First-principles data

cubic MnCo2Sn [Fm-3m], +3% uniaxial deformation along [110] | OFR2 | net spin moment 1.3 μB per atom; vs lab value: unstrained MnCo2Sn (Fm-3m): saturation moment per atom 1.27 μB (saturation magnetisation)
tetragonal YCrGa5 [P4/mmm], FM ordering | DFT-LDA | net spin moment 0.3 μB per atom
monoclinic MgVF5 [C2/c], using the MgInF5 cell parameters | r2SCAN meta-GGA | net spin moment 0.3 μB per atom
trigonal MnCo3Al2 [P-3m1], -1.5% uniaxial deformation along [0001] | DFT (PBEsol) | net spin moment 0.7 μB per atom
tetragonal TaRhCoCd [I-4m2], using the TaRhCoZn cell parameters | r2SCAN meta-GGA | net spin moment 0.0 μB per atom
tetragonal Mn6C2O [P42/mnm] | HSE06 hybrid DFT | net spin moment 2.2 μB per atom
tetragonal TiTa2Fe3 [P4/mmm] | DFT-LDA | net spin moment 0.2 μB per atom
cubic MnIrCoPb [F-43m] | r2SCAN meta-GGA | net spin moment 1.3 μB per atom
tetragonal WCr2PtC [P4/mmm], (001)-plane biaxial strain: +1% | DFT (PBEsol) | net spin moment 0.0 μB per atom
rhombohedral CaSc2FeO6 [R-3] | DFT (PBEsol) | net spin moment 0.2 μB per atom
cubic Pt7Ni [Fm-3m], -3% uniaxial deformation along [111] | PBEsol+SOC | net spin moment 0.2 μB per atom
tetragonal NbMo2CrN2 [P4mm], (001)-plane biaxial strain: +1% | DFT (PBEsol) | net spin moment 0.3 μB per atom
tetragonal NiZrGeAs [P4/nmm], at p = 8 GPa | DFT (PBEsol) | net spin moment 0.1 μB per atom
cubic Rb2UBr6 [Fm-3m], (001)-plane biaxial strain: +4.5% | HSE06 hybrid DFT | net spin moment 0.2 μB per atom
tetragonal CoO [P42/mmc] | MS0 (remark: doubtful) | net spin moment 0.5 μB per atom
monoclinic MnPdSb4 [P2/m], two-up, two-down spin sequence | DFT (PBEsol) | net spin moment 0.0 μB per atom
monoclinic Co2Fe5Ni5 [C2/m] | r2SCAN meta-GGA | net spin moment 1.8 μB per atom
Co2Pt2PdNi [P4mm], +1.5% biaxial strain in the (001) plane | r2SCAN meta-GGA | net spin moment 1.0 μB per atom
hexagonal RuCo7 [P-6m2] | BEEF-vdW | net spin moment 1.4 μB per atom
monoclinic Cu4FeSi2S7 [C2] | mBJ (remark: not the ground state) | net spin moment 0.3 μB per atom
monoclinic Co5Ge2Si3 [P2/m] | LDA (VWN) | net spin moment 0.2 μB per atom
tetragonal ScNbMnFe [P42/mmc] | PBEsol+SOC | net spin moment 0.1 μB per atom
cubic PuSb [Fm-3m] | MS1 | net spin moment 2.5 μB per atom; vs lab value: saturation moment per atom 0.335 μB (magnetization along the easy [100] axis)
SrMnSn [P4/nmm], at 0.5 GPa | GAM | net spin moment 0.0 μB per atom
cubic HfZrMn4 [F-43m], tetrahedral magnetic structure | DFT-LDA | net spin moment 0.0 μB per atom
monoclinic VHfS2Se2 [C2/m] | SCAN+rVV10 | net spin moment 0.2 μB per atom
tetragonal Mn2Co4AlGe [P4/mmm] | DFT (PBEsol) | net spin moment 1.1 μB per atom
cubic HfPdNiGa [F-43m], using the TiPdNiGa cell parameters | MS-B86bl | net spin moment 0.0 μB per atom
Pt2NiZn [I4/mmm], spins ferromagnetic | HISS | net spin moment 0.4 μB per atom
orthorhombic Fe6Pd5Ni [Immm] | r2SCAN meta-GGA | net spin moment 1.7 μB per atom
CoAuAgSn2 [P3m1], spins alternating (10-11) planes | r2SCAN meta-GGA | net spin moment 0.0 μB per atom
cubic CrAg3Te4 [P-43m] | r2SCAN meta-GGA | net spin moment 0.1 μB per atom